Calculated properties

Calculations on Hf₂AlC MAX phase (#194) with r2SCAN+SOC yield a mean atomic volume of 16.5 Å3/atom.
Calculations on TaRu (Cmcm) with DFT-PBEsol yield a mean atomic volume of 15.8 Å3/atom. Experimentally, TaRu (P4/mmm) has a volume of 15.37 Å³/atom (diffraction).
Calculations on trigonal Sr₂In₆Ge (#164) with MS-PBEl yield a mean atomic volume of 28.0 Å3/atom.
With EAM (force field), we obtain for tetragonal CoPd₄Ni₂Fe (#99) a mean atomic volume of 13.2 Å3/atom.
Calculations on orthorhombic Mn₄Fe₃Ni (#69) with DFT-PBEsol yield a mean atomic volume of 10.8 Å3/atom.
Calculations on Mn4NiC2As (P-6m2) with PET-OMat-S (machine-learned potential) yield a mean atomic volume of 11.0 Å3/atom.
Calculations on rhombohedral ordered In₀.₅Al₀.₅Sb (#160) ((0001)-plane biaxial strain: -2%) with PET-OMAD-S (machine-learned potential) yield a mean atomic volume of 30.9 Å3/atom.
With HISS, we obtain for monoclinic ScW₅ (#12) a mean atomic volume of 16.4 Å3/atom.
With HSE06+D3, we obtain for monoclinic C₅H₈NO₃PSe (#14) a mean atomic volume of 10.7 Å3/atom.
With DFT-PBEsol, we obtain for monoclinic Zn₂Si₂PSb₂As (#5) ((001)-plane biaxial strain: +3%) a mean atomic volume of 24.3 Å3/atom.
With DFT-PBEsol, we obtain for trigonal Hf₉Ta₂NbO₃ (#164) (-0.75% uniaxial deformation along [0001]) a mean atomic volume of 16.9 Å3/atom.
Calculations on 87R-SiC ((11-20)-plane biaxial strain: -2.4%) with DFT-r2SCAN yield a mean atomic volume of 9.9 Å3/atom. Experiment gives unstrained SiC (R3m) a volume of 10.35 Å³/atom (diffraction).
Calculations on cubic CsTlRuCl₆ (#216) with DFT-PBEsol yield a mean atomic volume of 26.5 Å3/atom.
With DFT-PBEsol, we obtain for tetragonal K₃O₄F (#139) a mean atomic volume of 17.1 Å3/atom.
Calculations on tetragonal CaScAl₆ (#123) with DFT-r2SCAN yield a mean atomic volume of 18.2 Å3/atom.
Calculations on MgGeN2 (R-3m) (+1% uniaxial strain along [1-100]) with WC yield a mean atomic volume of 9.8 Å3/atom.
With GFN1-xTB (tight binding), we obtain for trigonal Ti₃S₄SeTe (#156) (at p = 8 GPa) a mean atomic volume of 15.9 Å3/atom.
With MACE-MPA-0 (machine-learned potential), we obtain for trigonal Co₆CAs₂ (#162) (at p = 10 GPa) a mean atomic volume of 11.1 Å3/atom.
Calculations on rhombohedral NaBrF₂ (#166) (at p = 10 GPa) with PET-MAD-S 1.6 (machine-learned potential) yield a mean atomic volume of 14.6 Å3/atom.
With DFT-HSE06, we obtain for monoclinic Zr₄HfCrN₆ (#12) a mean atomic volume of 12.8 Å3/atom.
With DFT-PBEsol, we obtain for trigonal Y₂Se₃ (#164) a mean atomic volume of 25.8 Å3/atom.
Calculations on orthorhombic Pt₂NiZn (#47) (NM calculation) with DFT-r2SCAN yield a mean atomic volume of 13.6 Å3/atom.
With CHGNet 0.3.0 (machine-learned potential), we obtain for cubic Pb₂CrWO₆ (#225) (-0.8% uniaxial deformation along [110]) a mean atomic volume of 13.0 Å3/atom.
With MACE-MPA-0 (machine-learned potential), we obtain for hexagonal Nb₆FeSb₂ (#189) a mean atomic volume of 18.3 Å3/atom.